{"compound": "HgBa2CuO4", "space_group": "P4/mmm", "system": "neutral V_Cu defect, simulation box of 32 atoms", "method": "GGA-PBEsol", "remark": "doubtful", "density of states N(E) averaged over approximately EF ± 0.4 eV [states/eV per atom]": 0.164}
{"compound": "Hf3InN4", "space_group": "Pm-3m", "system": "Sn_In defect, 1-in-4 replacement", "method": "GGA-PBEsol", "density of states N(E) averaged over approximately EF ± 0.4 eV [states/eV per atom]": 0.283}
{"compound": "bcc indium", "system": "Hg_In defect, 1-in-32 replacement", "method": "GGA-PBE", "remark": "doubtful: the k-mesh, or the interpolation on it, may be too coarse", "density of states N(E) averaged over approximately EF ± 0.4 eV [states/eV per atom]": 0.531}
{"compound": "LiPt7", "space_group": "Fm-3m", "method": "GGA-PBE", "density of states N(E) averaged over approximately EF ± 0.4 eV [states/eV per atom]": 1.022}
{"compound": "SnGe6Si", "space_group": "P3m1", "system": "neutral Ge_Sn defect, simulation box of 32 atoms", "method": "GFN1-xTB (tight binding)", "density of states N(E) averaged over approximately EF ± 0.4 eV [states/eV per atom]": 0.083}
{"compound": "SnW2MoS8", "space_group": "P3m1", "system": "neutral V_S defect (site 6 of 8), simulation box of 36 atoms", "method": "r²SCAN", "density of states N(E) averaged over approximately EF ± 0.4 eV [states/eV per atom]": 0.124}
{"compound": "WVS3Se", "space_group": "P3m1", "method": "DFT-LDA", "density of states N(E) averaged over approximately EF ± 0.4 eV [states/eV per atom]": 0.384, "spin polarization near the Fermi level [%]": -5.46, "largest local spin magnetic moment μ_spin [μ_B]": 0.361}
{"compound": "AgCoAlO3", "space_group": "Imm2", "method": "PBE+rVV10L", "remark": "not the ground state", "density of states N(E) averaged over approximately EF ± 0.4 eV [states/eV per atom]": 0.314, "spin polarization near the Fermi level [%]": -90.21, "largest local spin magnetic moment μ_spin [μ_B]": 2.504}
{"compound": "TaSnSe4", "space_group": "P2/m", "system": "Ga_Sn defect, 1-in-4 replacement", "method": "rev-vdW-DF2", "density of states N(E) averaged over approximately EF ± 0.4 eV [states/eV per atom]": 0.346}
{"compound": "WMoAl10", "space_group": "P312", "system": "neutral Al vacancy (site 5 of 5), 36-atom cell", "method": "GGA-PBE", "remark": "doubtful: the average over energy may be far from the value at the Fermi level itself, and can even change the other way", "density of states N(E) averaged over approximately EF ± 0.4 eV [states/eV per atom]": 0.286}
{"compound": "AlGaAs2", "space_group": "P4/mmm", "system": "Zn_Al defect, 1-in-8 replacement", "method": "GGA-PBE", "density of states N(E) averaged over approximately EF ± 0.4 eV [states/eV per atom]": 0.496}
{"compound": "tantalum (Ta)", "space_group": "Im-3m", "system": "neutral C_i defect, simulation box of 32 atoms", "method": "GGA-PBEsol", "density of states N(E) averaged over approximately EF ± 0.4 eV [states/eV per atom]": 1.103}
{"compound": "GeSi4C4Sn", "space_group": "P3m1", "system": "neutral V_C defect (site 3 of 4), simulation box of 30 atoms", "method": "r2SCAN+rVV10", "density of states N(E) averaged over approximately EF ± 0.4 eV [states/eV per atom]": 0.105}
{"compound": "Fe2Ni", "space_group": "I4/mmm", "system": "ε_biaxial = -2%, strain plane (001)", "method": "r²SCAN", "density of states N(E) averaged over approximately EF ± 0.4 eV [states/eV per atom]": 0.640, "spin polarization near the Fermi level [%]": -57.49, "largest local spin magnetic moment μ_spin [μ_B]": 2.795}
{"compound": "Ga5AlAs3Sb3", "space_group": "R3", "system": "Fe_Ga defect (site 3 of 3), 1-in-10 replacement", "method": "GGA-PBE", "density of states N(E) averaged over approximately EF ± 0.4 eV [states/eV per atom]": 0.229, "spin polarization near the Fermi level [%]": -28.72, "total spin magnetic moment of the cell [μ_B]": 3.656, "largest local spin magnetic moment μ_spin [μ_B]": 3.054}
{"compound": "Fe7Co5Pt2", "space_group": "Cmmm", "method": "optB88-vdW", "density of states N(E) averaged over approximately EF ± 0.4 eV [states/eV per atom]": 0.872, "spin polarization near the Fermi level [%]": -56.14, "largest local spin magnetic moment μ_spin [μ_B]": 2.806}
{"compound": "CuAl2-type chromium diantimonide", "space_group": "I4/mcm", "method": "GGA-PBEsol", "density of states N(E) averaged over approximately EF ± 0.4 eV [states/eV per atom]": 0.674, "spin polarization near the Fermi level [%]": 18.70, "largest local spin magnetic moment μ_spin [μ_B]": 1.985, "lab value": "CrSb2 (Pnnm): ordered moment 1.94 μB (for Cr, by neutron diffraction)"}
{"compound": "GeSi2C2Sn", "space_group": "P3m1", "system": "neutral Sn_C defect (next to 3 Si and 1 Sn), simulation box of 24 atoms", "method": "PBE+D3(BJ)", "density of states N(E) averaged over approximately EF ± 0.4 eV [states/eV per atom]": 0.113}
{"compound": "NbTi3Si2Ge2", "space_group": "Pm", "system": "Ga substituting for Si (site 1 of 2), 1 in 8", "method": "GGA-PBE", "density of states N(E) averaged over approximately EF ± 0.4 eV [states/eV per atom]": 0.613}
{"compound": "HfTi3Si2Ge2", "space_group": "Pm", "method": "WC", "remark": "doubtful: the average over energy may be far from the value at the Fermi level itself, and can even change the other way", "density of states N(E) averaged over approximately EF ± 0.4 eV [states/eV per atom]": 0.473}
{"compound": "CaCu5-type LaCu5", "method": "LDA (VWN)", "density of states N(E) averaged over approximately EF ± 0.4 eV [states/eV per atom]": 0.614}
{"compound": "Ba2TiNbO6", "space_group": "P4/mmm", "system": "Cl_O defect (next to 1 Nb and 1 Ti), 16.7% Cl doping", "method": "GGA-PBE", "density of states N(E) averaged over approximately EF ± 0.4 eV [states/eV per atom]": 0.340}
{"compound": "Si3C2Ge", "space_group": "I-4m2", "system": "Sb substituting for Si (next to 4 C), 1 in 15", "method": "GGA-PBEsol", "density of states N(E) averaged over approximately EF ± 0.4 eV [states/eV per atom]": 0.243}
{"compound": "Fe3Co3NiPd2", "space_group": "P31m", "method": "GGA-PBE", "density of states N(E) averaged over approximately EF ± 0.4 eV [states/eV per atom]": 1.174, "spin polarization near the Fermi level [%]": -60.43, "largest local spin magnetic moment μ_spin [μ_B]": 2.624}
{"compound": "HfNbTi2O8", "space_group": "Cmm2", "system": "neutral V_Ti defect (site 2 of 2), simulation box of 24 atoms", "method": "GGA-PBEsol", "remark": "doubtful", "density of states N(E) averaged over approximately EF ± 0.4 eV [states/eV per atom]": 0.355, "spin polarization near the Fermi level [%]": -24.79, "total spin magnetic moment of the cell [μ_B]": 1.079, "largest local spin magnetic moment μ_spin [μ_B]": 0.200}
{"compound": "WTaO4", "space_group": "P-421m", "system": "Cl_O defect (next to 2 Ta and 1 W), 1-in-16 replacement", "method": "r²SCAN", "density of states N(E) averaged over approximately EF ± 0.4 eV [states/eV per atom]": 0.318}
{"compound": "palladium diselenide (PdSe2)", "space_group": "Pa-3", "system": "Pt_Pd defect, 1-in-8 replacement", "method": "GGA-PBEsol", "density of states N(E) averaged over approximately EF ± 0.4 eV [states/eV per atom]": 0.571}
{"compound": "NiCu3Al4", "space_group": "Pmmm", "system": "neutral Cu vacancy (14-fold site), 32-atom cell", "method": "GGA-PBEsol", "density of states N(E) averaged over approximately EF ± 0.4 eV [states/eV per atom]": 0.224}
{"compound": "Na2Mn2CS", "space_group": "P4mm", "system": "neutral C_S defect, simulation box of 24 atoms", "method": "GGA-PBE", "density of states N(E) averaged over approximately EF ± 0.4 eV [states/eV per atom]": 0.527, "spin polarization near the Fermi level [%]": -24.22, "total spin magnetic moment of the cell [μ_B]": 11.24, "largest local spin magnetic moment μ_spin [μ_B]": 1.845}
{"compound": "PbSi2Ge3", "space_group": "F222", "method": "GGA-PBE", "density of states N(E) averaged over approximately EF ± 0.4 eV [states/eV per atom]": 0.130}
{"compound": "Ge3C", "space_group": "P63mc", "system": "neutral Ge vacancy (next to 1 C), 32-atom cell", "method": "AM05", "remark": "doubtful", "density of states N(E) averaged over approximately EF ± 0.4 eV [states/eV per atom]": 0.200}
{"compound": "Mg2Co", "space_group": "P6222", "method": "r²SCAN", "density of states N(E) averaged over approximately EF ± 0.4 eV [states/eV per atom]": 0.382, "spin polarization near the Fermi level [%]": -0.39, "largest local spin magnetic moment μ_spin [μ_B]": 1.403}